Simulation summary

At the r2SCANh level, AlGaO3 (space group P21/m, monoclinic) (in the ScAlO3 lattice) shows a computed Eg (direct) of 4.262 eV. Experimentally, AlGaO3 (alloy, R-3c) has a band gap of 6.45 eV (film, XPS energy-loss onset).

At the GW (G0W0 from HSE06) level, Br2CaClK (space group Cmcm, orthorhombic) shows a computed electronic band gap of 7.51 eV.